Calculated properties

Q: What does SevenNet-l3i5 (machine-learned potential) give for NiO (P42/mmc) (+2% uniaxial strain along [100], other dimensions held) (remark: without LO-TO splitting)?
A: The highest-frequency Γ mode without LO–TO splitting is 443 cm-1.
In experiments on unstrained NiO (R-3m), the highest zone-centre phonon is 398.6 cm⁻¹ (295 K, infrared reflectivity).

Task: estimate the GGA-PBE result for h-MgO (P63/mmc) (-2.4% biaxial strain in the (11-20) plane, other dimensions held) (remark: without LO-TO splitting).
Answer: highest-frequency Γ mode without LO–TO splitting 582 cm-1
When unstrained MgO (rocksalt, Fm-3m) is measured, the highest zone-centre phonon is 401 cm⁻¹ (powder, IR absorption).

Q: What does PET-OMat-S (machine-learned potential) give for Al5As3GaP3 (P3m1) (remark: without LO-TO splitting)?
A: The highest-frequency Γ mode without LO–TO splitting is 441 cm-1.

Q: What does GGA-PBEsol give for NiAs-type magnesium telluride (P63/mmc) (-1% biaxial strain in the (10-10) plane) (remark: without LO-TO splitting)?
A: The highest-frequency Γ mode without LO–TO splitting is 312 cm-1.

Task: estimate the DFT-LDA result for YGa2 (P6/mmm) (+3% uniaxial strain along [0001]) (remark: without LO-TO splitting).
Answer: highest-frequency Γ mode without LO–TO splitting 289 cm-1

Task: estimate the MACE-MPA-0 (machine-learned potential) result for ordered CdSe0.2Te0.8 (R3m) (remark: without LO-TO splitting).
Answer: highest-frequency Γ mode without LO–TO splitting 173 cm-1

Q: What does SevenNet-l3i5 (machine-learned potential) give for BrClTi (P4/nmm) (remark: without LO-TO splitting)?
A: The highest-frequency Γ mode without LO–TO splitting is 228 cm-1.

Task: estimate the GGA-PBEsol result for As5K3O9 (P31m) (remark: without LO-TO splitting).
Answer: highest-frequency Γ mode without LO–TO splitting 836 cm-1

Task: estimate the r²SCAN result for Al3AsPSb (P3m1) (+2.25% shear strain between [0001] and [11-20]) (remark: without LO-TO splitting).
Answer: highest-frequency Γ mode without LO–TO splitting 433 cm-1

Q: What does optB88-vdW give for gallium antimonide (remark: without LO-TO splitting)?
A: The highest-frequency Γ mode without LO–TO splitting is 213 cm-1.
Experimentally, it has a highest zone-centre phonon of 226 cm⁻¹ (by Raman scattering, on a bulk sample).

Q: What does PBE+D3(BJ) give for silver selenide (I4/mmm) (remark: without LO-TO splitting)?
A: The highest-frequency Γ mode without LO–TO splitting is 88 cm-1.

Task: estimate the MACE-MPA-0 (machine-learned potential) result for ordered Sc0.75Al0.25N (Pmmm) (+1.5% biaxial strain in the (100) plane) (remark: without LO-TO splitting).
Answer: highest-frequency Γ mode without LO–TO splitting 633 cm-1

Q: What does WC give for Ag3Bi (Pm-3m) (remark: without LO-TO splitting)?
A: The highest-frequency Γ mode without LO–TO splitting is 140 cm-1.

Q: What does RPBE give for BaCaHfO6Ti (F-43m) (remark: without LO-TO splitting)?
A: The highest-frequency Γ mode without LO–TO splitting is 782 cm-1.

Task: estimate the PET-OMat-S (machine-learned potential) result for CoPtAl2 (Pmc21) (remark: without LO-TO splitting).
Answer: highest-frequency Γ mode without LO–TO splitting 349 cm-1

Q: What does MACE-MPA-0 (machine-learned potential) give for potassium bismuth tin oxide (KBiSn2O6) (C2/m) (remark: without LO-TO splitting)?
A: The highest-frequency Γ mode without LO–TO splitting is 694 cm-1.